Simulation summary

tetragonal La2Mn2O3S2 in I4/mmm; r²SCAN; theoretical energy band gap 1.3 eV
ScSb5O9 in Cm; G0W0 with spin-orbit coupling; theoretical energy band gap 3.7 eV
orthorhombic (BrOF2)(PF6) in Pna2_1; HSE; theoretical energy band gap 5.7 eV
tetragonal Li2HgSnTe4 in I-42m; HSE; theoretical energy band gap 1.2 eV
orthorhombic InGaAlSb3 in Imm2; r2SCAN+rVV10; theoretical energy band gap 0.6 eV
orthorhombic CdAlSbS in Pca2_1; HSE; theoretical energy band gap 1.9 eV
monoclinic RaBi2Mo4O16 in C2/c; HSE; theoretical energy band gap 3.9 eV
chalcopyrite BeSiP2; HSE; theoretical energy band gap 1.9 eV
B1 strontia; r²SCAN; theoretical energy band gap 3.8 eV [lab value: band gap 6.0 eV (NaCl type, approximate)]
tetragonal ordered Cd0.75Zn0.25Te in I-42m; DD-RSH-CAM with spin-orbit coupling; theoretical energy band gap 1.9 eV
hexagonal lithium rubidium molybdate in P6_3; HSE; theoretical energy band gap 6.1 eV
orthorhombic BaZn2O3 in Immm; HSE; theoretical energy band gap 3.2 eV
trigonal lithium hexahydroxostannate in P-31m; HSE; theoretical energy band gap 5.4 eV
chalcopyrite-type LiPN2; HSE; theoretical energy band gap 5.1 eV
tetragonal FeCo4 in I4/m; r²SCAN; theoretical energy band gap 0.0 eV
tetragonal Cs2Na4Zn2O5 in P4_2/mnm; r2SCAN+rVV10; theoretical energy band gap 2.1 eV
Al2VTe4 in P-3m1; HSE; theoretical energy band gap 1.3 eV
cubic Na6(SO4)2ClF in Fm-3m; HSE; theoretical energy band gap 6.7 eV
orthorhombic AlVMoO7 in Pnma; r2SCAN+U; theoretical energy band gap 2.7 eV
tetragonal Pb3Ti2O7 in I4/mmm; an optimally tuned hybrid with spin-orbit coupling; theoretical energy band gap 2.5 eV
rhombohedral GdCuO3 in R-3c; r2SCAN+U; theoretical energy band gap 0.9 eV
(CH6N3)(N3O4) in P-1; HSE; theoretical energy band gap 4.0 eV
KInSe2 in Fdd2; HSE; theoretical energy band gap 2.4 eV [lab value: KInSe2 (C2/c): band gap 2.71 eV (film, UV/visible spectroscopy)]
orthorhombic CdAsP in I2_12_12_1; HSEsol; theoretical energy band gap 1.2 eV
rhombohedral thallium antimony ditelluride in R-3m; HSE; theoretical energy band gap 0.4 eV
orthorhombic potassium difluorodioxoiodate in Pca2_1; HSE; theoretical energy band gap 5.7 eV
orthorhombic anhydrous sodium sulfate in Pnma; HSE; theoretical energy band gap 7.2 eV
hexagonal SiSb in P-6m2; r²SCAN; theoretical energy band gap 1.3 eV
orthorhombic AgGa3As2Se2 in Fmm2; HSE; theoretical energy band gap 0.7 eV
orthorhombic NaGe2N3 in Cmc2_1; r²SCAN; theoretical energy band gap 3.1 eV
monoclinic Ga2Al4O9 in C2/m, start: HSE06; GW (G0W0 from HSE06); theoretical energy band gap 7.2 eV
tetragonal SrGeN in P4/nmm; r²SCAN; theoretical energy band gap 0.0 eV